Formula, Symmetry, Case, Method, Remark, Result, observed
SrRuOsO6, P312, "(11-20) surface, 7.9 Å film", HSE, doubtful, net magnetic moment μ 0.07 μ_B/atom, -
ZrSnPtS₆, "Cm, No. 8", -, HSE, -, calculated largest Eg near the Fermi energy 1.956 eV; calculated energy of the lowest unoccupied state relative to the highest occupied state 1.956 eV, -
HfTa₂NbN₄, "P3m1, No. 156", "(11-20) surface, 4.5 Å thick film", GGA-PBEsol, -, DOS within ~0.2 eV of EF 0.672 states/eV per atom, -
Pt₃NiO₈, "R-3m, No. 166", -, HISS, -, CBM effective mass 1.87 m0, -
Hf2PbC, P63/mmc, "(11-20) surface, 6.7 Å film", GGA-PBEsol, -, E_surf 2.14 J m-2, -
HfCu₂Al, "P6₃/mmc, No. 194", -, rev-vdW-DF2, doubtful: it includes the strain energy of another functional's geometry, enthalpy of formation -0.36 eV/atom, -
periclase (MgO), -, "Ti-on-Mg substitution, site fraction 1/27", BEEF-vdW, -, total magnetic moment per cell 2.002 Bohr magnetons; max. atomic spin moment ms 1.589 Bohr magnetons, -
In₄GaTe₃Se₂, "R3m, No. 160", "(010) surface, 4.2 Å thick film", HSE, doubtful, calculated band gap 0.63 eV, -
Ta3Mn, Pm-3n, "neutral Mn vacancy, 32-atom cell", PBEsol+DMFT, -, maximum PM-phase persistent d-shell moment 0.822 Bohr magnetons; maximum instantaneous local moment of a d shell 2.251 Bohr magnetons, -
PdNiSn₂, "P-3m1, No. 164", "(10-10) surface, 10.4 Å thick film", BEEF-vdW, -, vacuum work function 4.51 eV, -
Ti2TaSn, P4/mmm, -, WC, -, DOS within ~0.2 eV of EF 0.729 states/eV per atom; mean carrier speed at the Fermi energy 3.473 10⁵ m/s, -
WGe₂, "I4/mmm, No. 139", -, r²SCAN, -, DOS within ~0.2 eV of EF 0.209 states/eV per atom; mean carrier speed at the Fermi energy 4.682 10⁵ m/s, -
FrMnBr₃, "P6₃/mmc, No. 194", "Cl-on-Br substitution, site fraction 1/18", MS0, not the ground state; doubtful: it includes the strain energy of another functional's geometry, ΔE_sub -0.36 eV, -
CsEuS₂, "R-3m, No. 166", "(11-20) surface, 8.3 Å thick film", r²SCAN, -, ionization potential (IP) 4.41 eV, -
La4Ag3Sn, I4/mmm, -, OFR2, -, DOS within ~0.4 eV of EF 1.038 states/eV per atom, -
YSc₃Ni₄, "R-3m, No. 166", "(10-10) surface, 6.4 Å thick film", r²SCAN, -, calculated band gap 0.00 eV, -
Y₃Sc₂In₃N₈, "C2/m, No. 12", "neutral Y-site vacancy (site 1 of 2), 32-atom host supercell, chemical potentials taken from the elemental phases", HSE, doubtful: it includes the strain energy of another functional's geometry, defect formation energy 10.02 eV, -
SrLa2Ag2Al7, C2/m, "neutral Ag vacancy, 36-atom cell", GGA-PBEsol, -, DOS within ~0.4 eV of EF 0.472 states/eV per atom, -
Y2C electride, R-3m, -, PET-OMAD-S (machine-learned potential), -, volume per atom 22.2 Å³/atom, volume 22.71 Å³/atom (diffraction)
TiNi₃Al₄, "I4/mmm, No. 139", "(100) surface, 7.7 Å thick film", GGA-PBEsol, -, net magnetic moment μ 0.02 μ_B/atom, -
Mg₃Sn₂ZnO₆, "Pm, No. 6", "N-on-O substitution (next to 1 Mg and 3 Sn), site fraction 1/24", RS-DDH, "doubtful: the moment doesn't fit the electron count, so bands are partly filled on this k-mesh", calculated largest Eg near the Fermi energy 1.863 eV; calculated energy of the lowest unoccupied state relative to the highest occupied state 0.000 eV; total magnetic moment per cell 0.500 Bohr magnetons; max. atomic spin moment ms 0.182 Bohr magnetons, -
Gd₂O₃, "Ia-3, No. 206", "H-on-O substitution, site fraction 1/24", GGA-PBEsol, -, total magnetic moment per cell 111 Bohr magnetons; max. atomic spin moment ms 6.846 Bohr magnetons, -
Ag5AuSn2, Amm2, -, PET-OMat-S (machine-learned potential), -, enthalpy of formation 0.00 eV/atom, -
GeSi₃, "P31m, No. 157", "P-on-Ge substitution (site 2 of 2), x_P = 5.56%", r²SCAN, -, a-axis lattice constant 6.701 Å; c-axis length 6.368 Å; average of the 4 shortest interatomic distances from the doping site 2.358 Å; volumetric strain based on volume per atom -0.352 %, -
BaSr₂Sc₂O₆, "I4/mmm, No. 139", "(101) surface, 4.0 Å thick film", HSE, -, calculated min. direct gap 4.268 eV, -
HfTiAsP, "P6₃mc, No. 186", "neutral Ti-site vacancy, 32-site supercell", HSE, -, DOS within ~0.4 eV of EF 0.337 states/eV per atom, -
Ca₂AuGa, "Fm-3m, No. 225", "(110) surface, 7.6 Å thick film", r²SCAN, -, mean nearest-neighbor separation 3.067 Å; distance between the top and bottom atomic planes of the slab 5.206 Å; smallest interatomic separation 2.922 Å, -
Mg₃Ir₂PtIn₃, "P-62m, No. 189", -, r²SCAN, -, DOS within ~0.4 eV of EF 0.400 states/eV per atom, -
CaV₂B₆, "Immm, No. 71", -, MACE-MPA-0 (machine-learned potential), -, bulk elastic modulus 216 GPa, -
InAl2BN4, P-42m, "neutral N vacancy, 32-atom cell", r²SCAN, -, total magnetic moment per cell 1 Bohr magnetons; max. atomic spin moment ms 0.106 Bohr magnetons, -
4Hb-TaS₂, -, -, DFT-LDA, -, DOS within ~0.4 eV of EF 0.525 states/eV per atom, -
AgCuGa, "P-6m2, No. 187", "In-on-Ga substitution, site fraction 1/12", GGA-PBEsol, doubtful, DOS within ~0.4 eV of EF 0.281 states/eV per atom, -